First-principles data

| Formula | Space group | System | Functional | Remark | Result | measured |
|---|---|---|---|---|---|---|
| MgKSb | P4/nmm | -4.5% (001) biaxial strain | DFT (PBEsol) | doubtful | hole effective mass (harmonic mean over directions) 0.456 m_e | - |
| TiS₂ | P3̄m1 | (0001) plane strained biaxially by +3%, remaining dimensions unchanged | DFT-LDA | doubtful | density of states N(E) averaged over approximately E_F ± 0.2 eV 0.178 states/eV per atom | - |
| MoVSeTe₃ | P3m1 | lattice fixed to that of WMoSeTe₃ | r2SCAN meta-GGA | - | maximum local spin moment 1.107 Bohr magnetons | - |
| KNiP3O9 | R3 | - | r2SCAN meta-GGA | - | maximum local spin moment 1.750 Bohr magnetons | - |
| ZrMoO5 | Pm | - | revPBE | doubtful: the k-points may have missed a band edge, or a crossing of bands | effective mass of electrons 0.86 m_e | - |
| rhombohedral double perovskite TaBiBa₂O₆ | - | +1% (0001) biaxial strain | r2SCAN+rVV10 | - | computed E_g^dir 2.841 eV | TaBiBa2O6 (R-3): band gap = 3.2 eV (film, 40 nm, optical absorption) |
| Ga₂In₂SSe₃ | - | two-dimensional structure | r2SCAN meta-GGA | doubtful | CBM depth below vacuum 4.31 eV | - |
| Ti₂TaHfSi₄ | Pmmm | - | PET-MAD-S 1.6 (machine-learned potential) | without LO-TO splitting | ω_max(Γ) 391 cm-1 | - |
| 1:2 ordered perovskite Nb₂MgBa₃O₉ | - | -3.6% [0001] uniaxial strain, lateral dimensions fixed | DFT-LDA | - | computed E_g^dir 2.856 eV | - |
| PbGe | P6₃mc | -0.75% (112̄0) biaxial strain | DFT-LDA | - | computed energy band gap 0.00 eV | - |
| MoNb | Cmmm | +3% (100) biaxial strain | DFT (PBEsol) | - | density of states N(E) averaged over approximately E_F ± 0.2 eV 0.679 states/eV per atom; average Fermi velocity 6.979 10⁵ m/s; strain energy per atom 35.54 meV atom⁻¹; ⟨σ_∥⟩ (tension positive) 11.60 GPa | - |
| Bi₂PrO₄I | P4/mmm | - | HSE06 hybrid DFT | - | computed energy band gap 0.00 eV | - |